Calculations on trigonal In4N2PSb (space group P3m1, trigonal) (-2% isotropic strain within the (0001) plane) with r²SCAN yield a mean atomic volume of 21.6 A^3/atom.
With rVV10, we obtain for rhombohedral Tl2Ga2Se3Te (space group R3m, rhombohedral) (+2.4% isotropic strain within the (0001) plane) a mean atomic volume of 31.2 A^3/atom.
Calculations on orthorhombic CuAl2 (space group Cmcm, orthorhombic) with HSE12s yield a mean atomic volume of 14.8 A^3/atom. Experiment gives CuAl2 (I4/mcm) a volume of 14.96 Å³/atom (diffraction).
With LDA, we obtain for MoRh (space group P-6m2) a mean atomic volume of 14.0 A^3/atom.
With HSE12, we obtain for rhombohedral CsKBr2 (space group R-3m, rhombohedral) a mean atomic volume of 42.8 A^3/atom.
Calculations on tetragonal HfTiSi (space group I4/mmm, tetragonal) with GAM yield a mean atomic volume of 16.2 A^3/atom.
With mBEEF, we obtain for orthorhombic K2Ca2I5Br (space group Amm2, orthorhombic) a mean atomic volume of 40.8 A^3/atom.
With r²SCAN, we obtain for BeZnB (space group F-43m) a mean atomic volume of 10.0 A^3/atom.
Calculations on rhombohedral MoS2 with LDA yield a mean atomic volume of 16.9 A^3/atom. In experiments on MoS2 (R3m), the volume is 17.61 Å³/atom (diffraction).
Calculations on CsK2P (space group Fm-3m) with PET-MAD-S 1.6 (machine-learned potential) yield a mean atomic volume of 33.4 A^3/atom.
Calculations on tetragonal PdNi2Ga (space group P4/mmm, tetragonal) (+1.6% isotropic strain within the (110) plane) with GGA-PBEsol yield a mean atomic volume of 12.4 A^3/atom.
Calculations on tetragonal TaGa2Al (space group I-4m2, tetragonal) with r²SCAN yield a mean atomic volume of 15.5 A^3/atom.
With r²SCAN+rVV10, we obtain for SnSiO4 (space group Cmmm) a mean atomic volume of 9.8 A^3/atom.
With r²SCAN+D4, we obtain for orthorhombic Sr2Bi2O7 (space group Imma, orthorhombic) (+1% isotropic strain within the (010) plane) a mean atomic volume of 15.2 A^3/atom.
With GGA-PBEsol, we obtain for trigonal V5Mo (space group P-3m1, trigonal) (+1.2% isotropic strain within the (0001) plane) a mean atomic volume of 13.4 A^3/atom.
With LDA, we obtain for MgInNO (space group Pmc21) a mean atomic volume of 13.8 A^3/atom.